Simulation summary

Task: estimate the DFT-PBEsol result for Y3Sc2GaN6 (C2/m, no. 12).
Answer: ΔE_f -1.5 eV per atom

Q: What does DFT-PBEsol give for CaCd5As4 (P-3m1, no. 164)?
A: The ΔE_f is -0.3 eV per atom.

Q: What does DFT-PBEsol give for AlPdGa (P-6m2, no. 187)?
A: The ΔE_f is -0.4 eV per atom.

Q: What does DFT-PBEsol give for Rb2SnBrI3 (Immm, no. 71)?
A: The ΔE_f is -1.3 eV per atom.

Q: What does DFT-PBEsol give for Pb4S7O (P1, no. 1)?
A: The ΔE_f is -0.4 eV per atom.

Task: estimate the PET-OMat-S (machine-learned potential) result for BeCu2GeTe4 (I-4, no. 82).
Answer: ΔE_f -0.2 eV per atom

Task: estimate the DFT-HSE06 result for Ta4NiCo (I422, no. 97).
Answer: ΔE_f -0.1 eV per atom

Task: estimate the RPA@r2SCAN result for CaIrB (P-6m2, no. 187).
Answer: ΔE_f -0.5 eV per atom

Task: estimate the DFT-HSE06 result for AgSn5 (Cmmm, no. 65) (remark: doubtful: it relaxed to a cell whose proportions differ from the given one's by over 8%).
Answer: ΔE_f 0.2 eV per atom

Task: estimate the SG4 result for In2AlP2As (P-3m1, no. 164).
Answer: ΔE_f -0.1 eV per atom

Q: What does optB88-vdW give for PtSe2O8 (C2/m, no. 12) (remark: doubtful: it includes the strain energy of another functional's geometry)?
A: The ΔE_f is -0.5 eV per atom.

Task: estimate the r2SCAN+D3(BJ)+SOC result for Ta3Mo5 (P4/mmm, no. 123).
Answer: ΔE_f -0.2 eV per atom

Task: estimate the DFT (LDA) result for PtAs2 (platinum diarsenide) (C2/c, no. 15).
Answer: ΔE_f -0.3 eV per atom
In experiments on PtAs2 (Pa-3), the formation enthalpy is -176 kJ/mol, or -0.607 eV per atom (give or take 0.051, at 298 K, from decomposition pressures by torsion effusion).

Task: estimate the PET-OMat-S (machine-learned potential) result for Nb2PtAl3 (Cmmm, no. 65).
Answer: ΔE_f -0.6 eV per atom

Task: estimate the DFT-r2SCAN result for ordered In0.25Ga0.75P0.75Sb0.25 (R3m, no. 160).
Answer: ΔE_f -0.3 eV per atom

Task: estimate the DFT-r2SCAN result for CuHg2AlSe3S (Cm).
Answer: ΔE_f -0.5 eV per atom

Q: What does WC give for ordered Cd0.5Zn0.5Au (P4/mmm, no. 123) (remark: doubtful: it relaxed to a cell whose proportions differ from the given one's by over 8%)?
A: The ΔE_f is -0.2 eV per atom.

Q: What does MACE-MPA-0 (machine-learned potential) give for HfAgCu4 (F-43m, no. 216)?
A: The ΔE_f is -0.1 eV per atom.

Q: What does MACE-MPA-0 (machine-learned potential) give for K3AuSe2 (R-3c)?
A: The ΔE_f is -1.0 eV per atom.

Task: estimate the DFT-PBEsol result for V4ZnInN2 (P-6m2, no. 187).
Answer: ΔE_f -0.7 eV per atom

Q: What does DFT-HSE06 give for ordered Ba1.5Sr0.5CdSb2 (Cm, no. 8)?
A: The ΔE_f is -1.0 eV per atom.

Task: estimate the PET-OMAD-S (machine-learned potential) result for NaCu3S2 (P-3m1, no. 164).
Answer: ΔE_f -0.4 eV per atom

Q: What does mBEEF give for Cd3SnS4 (I-42m, no. 121)?
A: The ΔE_f is -0.6 eV per atom.

Task: estimate the WC result for AgAl2O3I (Cm) (remark: doubtful: it includes the strain energy of another functional's geometry).
Answer: ΔE_f -1.9 eV per atom